Simulation summary

compound, space group, system, functional, remark, result, experiment
rhombohedral Ge2SSe, R-3m, -, PBEsol, -, bulk modulus B_0 69 GPa, -
hexagonal ZnGeN2 (zinc germanium nitride), P-6m2, -, LDA (VWN), -, electronic density of states near the Fermi level (within about 0.2 eV) 0.385 states/eV per atom; avg. Fermi velocity v_F 3.399 10⁵ m/s, -
ZrAsBr, -, "sheet, +2.4% uniaxial strain in its plane, at right angles to a shortest lattice vector", PBEsol, -, calculated bandgap 1.58 eV, -
monoclinic B3Al5N8, Pm, -, r2SCAN, -, "frequency of the lowest Γ-point optical mode (negative values denote imaginary frequencies) 128.3 cm⁻¹; average electronic part of the relative permittivity 4.514; n_avg (long-wavelength limit, mean over directions) 2.125", -
BiSbO2Te2, Cmmm, at 6 GPa, optB88-vdW, -, electronic density of states near the Fermi level (within about 0.2 eV) 0.334 states/eV per atom, -
Ca3Ag3AsP2, P3, -, r2SCAN, -, mass density 5.254 g/cm3; average nearest-neighbor distance 2.774 Å; length of lattice vector a 7.091 Å; c 8.429 Å, -
rhombohedral SnSi6C7, R3m, +1% biaxial strain in the (11-20) plane, GFN1-xTB (tight binding), doubtful, effective mass of electrons 0.75 mₑ, -
L21 MnFe2Al, -, -, PBE, -, E_form -0.19 eV atom⁻¹, -
trigonal NiAuAg2In2, P3m1, -, SevenNet-0 (machine-learned potential), without LO-TO splitting, ω_max(Γ) 143 cm⁻¹, -
orthorhombic TiSi (titanium monosilicide), Cmmm, -2% uniaxial strain along [100], PBE, -, maximum distance from Ti to its first-shell neighbors 2.858 Å; mean lateral strain ε_lat 0.863 %, -
rhombohedral Ba3RuMn2O9, R3m, -, rSCAN, -, net spin moment 0.13 μ_B/atom, -
trigonal Ga3AlN4, P3m1, -, BLYP+D3, -, m_h* (harmonic average over directions) 0.544 mₑ, -
WMoS2Se2, -, sheet, PBE, -, calculated E_g^dir 1.621 eV, -
tetragonal Sc3GaN4, P4/mmm, on the lattice of Sc3InN4, HSE06, -, calculated bandgap 1.37 eV, -
tetragonal Pd3P, I-4, -, PET-OMat-S (machine-learned potential), -, average volume per atom 14.6 Å^3/atom, Pd3P (Pnma): volume = 14.35 Å³/atom (diffraction)
monoclinic B12GeC2, Cm, -2.4% uniaxial strain along [001], rev-vdW-DF2, -, m_h* (harmonic average over directions) 0.748 mₑ, -
trigonal SiGe, P3m1, -1% uniaxial strain along [1-100], HSE06@PBE, -, calculated bandgap 0.74 eV, "Si0.5Ge0.5 (alloy, amorphous): optical gap = 1.45 eV (film, hydrogenated a-Si,Ge:H, about 50 at.% Ge, glow discharge, Tauc plot)"
CdZn2O3, Cm, +1% uniaxial strain along [010], PW91, -, calculated bandgap 0.25 eV, -
trigonal VReS4, P-3m1, -, optB88-vdW, -, electronic density of states near the Fermi level (within about 0.4 eV) 0.687 states/eV per atom; DOS spin polarization near E_F -6.58 %; highest spin magnetic moment among all atomic sites 0.613 μB, -
orthorhombic GeSi2N4, Imma, -, GFN1-xTB (tight binding), -, m_h* (harmonic average over directions) 1.408 mₑ, -
tetragonal PbAl2ZrO6, P4/mmm, on the lattice of BaAl2ZrO6, PBEsol, -, average nearest-neighbor distance 2.002 Å; Pb-site bond length averaged over the 12 nearest neighbours 2.776 Å, -
monoclinic Zn6STe5, Cm, +1% biaxial strain in the (010) plane, PET-MAD-S 1.6+D3(BJ) (machine-learned potential), -, energy relative to the unstrained structure 1.805 meV/atom; avg. in-plane stress (+ = tension) 1.041 GPa, -
EuTe, Fm-3m, -, r2SCAN+rVV10, -, avg. Fermi velocity v_F 1.539 10⁵ m/s; highest spin magnetic moment among all atomic sites 6.557 μB, "ordered moment = 6.94 μB (NaCl type, for Eu, extrapolated to 0 K)"
HfZr5N6, P-6m2, "+3.6% biaxial strain in the (10-10) plane, other dimensions held", PBEsol, -, electronic density of states near the Fermi level (within about 0.4 eV) 0.311 states/eV per atom; energy relative to the unstrained structure 56.32 meV/atom; avg. in-plane stress (+ = tension) 19.85 GPa, -